DFT results

Q: What does G0W0 from HSE06 give for K3Nb2AsSe11 (space group Cc, #9) (geometry optimized at the r²SCAN+rVV10 level)?
A: The computed least direct gap is 2.56 eV.

Task: estimate the DFT-r2SCAN result for La2S3 (dilanthanum trisulfide) (space group Pnma, #62).
Answer: lattice constant a 7.624 Å and lattice constant c 15.908 Å
Experimentally, it has a = 7.66, b = 4.22, c = 15.95 Å (diffraction, on the paper's own axes).

Q: What does revPBE+D3 give for CaI2 (space group P-3m1)?
A: The volume is 38.6 Å³/atom.

Q: What does r2SCAN+U, harmonic give for perovskite KCoF3 (space group Pm-3m) (remark: without LO-TO splitting)?
A: The top optical phonon is 446 cm-1.
As measured, it has a highest zone-centre phonon of 422.9 cm⁻¹ (infrared reflectivity fit).

Task: estimate the B3LYP result for zircon-type ytterbium vanadate.
Answer: volume 13.2 Å³/atom
Experiment gives it a volume of 12.87 Å³/atom (diffraction).

Q: What does HSE06+D3 give for KNb3O8 (potassium triniobate) (space group Cmcm, #63) (remark: without LO-TO splitting)?
A: The top optical phonon is 1037 cm-1.

Task: estimate the r2SCAN+D3 result for BaMgF4 (barium magnesium tetrafluoride) (space group Cmc2_1, #36).
Answer: static permittivity 10.1
Measurements on BaMgF4 (Cmc21) find a static permittivity of 10 (film).

Q: What does DFT-r2SCAN give for Fe3Al (triiron aluminide) (space group Fm-3m, #225)?
A: The lattice constant a is 5.780 Å.
In experiments on it, a = 5.78 Å (DO3, quoted for 25-35 at.% Al).

Task: estimate the LAK result for CsTmZnTe3 (space group Cmcm, #63).
Answer: lattice constant a 4.456 Å, lattice constant b 17.207 Å and lattice constant c 11.771 Å
As measured, it has a = 4.347, b = 16.712, c = 11.516 Å (153 K, diffraction, on the paper's own axes).

Q: What does r2SCAN+rVV10, corrected for spin-orbit coupling give for zircon-type bismuth vanadium tetraoxide?
A: The computed least direct gap is 2.60 eV.

Task: estimate the r2SCAN+D4 result for corundum-type Mg4Ta2O9.
Answer: energy of formation -3.14 eV/atom

Q: What does vdW-DF3-opt2 give for Ca12Al14O33 (space group I-4) (remark: without LO-TO splitting)?
A: The top optical phonon is 913 cm-1.

Task: estimate the revPBE result for TlGaTe2 (thallium gallium ditelluride) (space group I4/mcm, #140).
Answer: energy of formation -0.39 eV/atom

Task: estimate the HSEsol result for Pt2Si (diplatinum silicide) (space group I4/mmm, #139).
Answer: volume 15.0 Å³/atom
As measured, Pt2Si (I4/mmm) has a volume of 15.49 Å³/atom (diffraction).

Task: estimate the DFT-r2SCAN result for BaCuSF (space group P4/nmm).
Answer: volume 19.0 Å³/atom

Q: What does PBE0 give for BiO(IO3) (bismuthyl iodate) (space group Pca2_1, #29)?
A: The volume is 15.2 Å³/atom.
When BiO(IO3) (Pca21) is measured, the volume is 14.96 Å³/atom (296 K, diffraction).

Task: estimate the DFT-HSE06 result for YCd4O(BO3)3 (space group Cm, #8).
Answer: computed band gap 3.73 eV

Task: estimate the r2SCAN0 result for ScCu2 (space group I4/mmm, #139).
Answer: lattice constant a 3.278 Å and lattice constant c 8.351 Å

Task: estimate the vdW-DF-cx result for EuIr2Si2 (space group I4/mmm, #139).
Answer: spin moment of Eu 6.58 μB

Q: What does LAK give for beta-HfB2O5?
A: The elastic constant C33 is 462 GPa, the elastic constant C44 is 158 GPa and the elastic constant C66 is 130 GPa.

Q: What does rev-vdW-DF2 give for Sr3Cu2Sc2O5S2 (space group I4/mmm)?
A: The volume is 15.3 Å³/atom.
When it is measured, the volume is 15.42 Å³/atom (diffraction).

Task: estimate the DFT-HSE06 result for ErBiW2O9 (space group Pnma, #62).
Answer: energy of formation -2.33 eV/atom

Task: estimate the r2SCAN+D3 result for B4C (tetraboron carbide) (space group Cm, #8).
Answer: bulk modulus 248 GPa
When B4C (R-3m) is measured, the bulk modulus is 247 GPa.

Q: What does r2SCAN+D3 give for Sr2Si5N8 (space group Pmn21)?
A: The volume is 12.0 Å³/atom.

Q: What does optB88-vdW give for CaTi2O4-type magnesium chromite (remark: in its own antiferromagnetic order)?
A: The net moment is 0.00 μB/atom.

Q: What does revPBE give for SbSeI (antimony selenide iodide) (space group Pnma, #62) (remark: it relaxed far from the starting structure)?
A: The energy of formation is -0.32 eV/atom.
In the lab, it shows a formation enthalpy of -22.3 kcal/mol (vapour pressure measurement).

Q: What does HSEsol give for C14 HfMn2 (space group P6_3/mmc, #194)?
A: The volume is 17.4 Å³/atom.
Experimentally, it has a volume of 14.79 Å³/atom (diffraction).

Q: What does r2SCAN+rVV10 give for anti-CdCl2-type yttrium hypocarbide?
A: The lattice constant a is 3.609 Å and the lattice constant c is 18.311 Å.
When it is measured, a = 3.616, c = 17.965 Å.

Q: What does DFT-HSE06 give for potassium red bronze (KMo3O9)?
A: The energy of formation is -1.96 eV/atom.

Q: What does DFT-HSE06 give for Pd2ZrGa (space group Fm-3m, #225)?
A: The lattice constant a is 6.417 Å.
As measured, it has a = 6.375 Å (polycrystal, powder XRD).

Q: What does r2SCANh give for KYbSiS4 (space group P2_1, #4)?
A: The energy of formation is -1.55 eV/atom.

Q: What does r2SCAN+rVV10 give for AlB2-type hafnium diboride (space group P6/mmm, #191)?
A: The energy of formation is -1.09 eV/atom.
Experiment gives HfB2 (P6/mmm) a formation enthalpy of -80 kcal/mol (298 K).